[rev-vdW-DF2] BN (P-6m2), -1.6% biaxial strain in the (0001) plane (remark: without LO-TO splitting): highest optical phonon frequency at Γ = 1435 cm^-1 [experiment: unstrained BN (hexagonal, AA' stacking, P63/mmc): highest zone-centre phonon = 1366 cm⁻¹ (Raman spectroscopy)]
[SevenNet-0 (machine-learned potential)] W3GeV5 (Fmm2) (remark: without LO-TO splitting): highest optical phonon frequency at Γ = 226 cm^-1